1. MoGe2 (molybdenum digermanide) (Pnma): r2SCAN meta-GGA formation energy -0.14 eV/atom
2. BeAl2O4 (beryllium aluminum oxide) (P2_1/m): r2SCAN meta-GGA density 2.93 g/cm³, cohesive energy 6.35 eV/atom [expt.: BeAl2O4 (Pnma): density 3.7 g/cm³]
3. F6FeW (P-1): r2SCAN+U theoretical least direct gap 2.00 eV
4. KCuZnTe2 (I-4m2): HSE06 hybrid DFT theoretical least direct gap 2.04 eV
5. Bi2F7Rb (P-3m1): HSE06 hybrid DFT theoretical least direct gap 6.79 eV
6. I3Br2Cl (Cmcm): r2SCAN+rVV10 formation energy -0.12 eV/atom
7. BaPa2TiN5 (Immm): HSE06 hybrid DFT magnetic moment 0.03 μB/atom
8. GdBe2 (Fd-3m): r2SCAN+rVV10 formation energy 0.09 eV/atom
9. CrKO6Ti2 (C2/m): r2SCAN+U largest atomic moment 2.38 μB, magnetisation 0.00 T, lead of parallel spins over the best other order -13 meV per magnetic atom
10. Be3Fe (Pm-3m): DFT (PBE) formation energy -0.20 eV/atom
11. PbHg2F4 (P4/nmm): r2SCAN meta-GGA formation energy -1.83 eV/atom
12. Li2TiSiO5 (lithium titanosilicate) (P-1): r2SCAN meta-GGA magnetic moment 0.00 μB/atom
13. HgHfN2 (R-3m): r2SCAN+D4 volume 14.9 Å³/atom
14. AlBa2O6Ru (P4/mmm): r2SCAN meta-GGA magnetic moment 0.00 μB/atom
15. Cu2O4Pb (I4_1/a): r2SCAN meta-GGA density 8.65 g/cm³, states at Fermi level 0.10 per eV per atom
16. CuLaO3 (Imma): r2SCAN meta-GGA volume 11.5 Å³/atom [expt.: CuLaO3 (P4/mmm): volume 11.59 Å³/atom (diffraction)]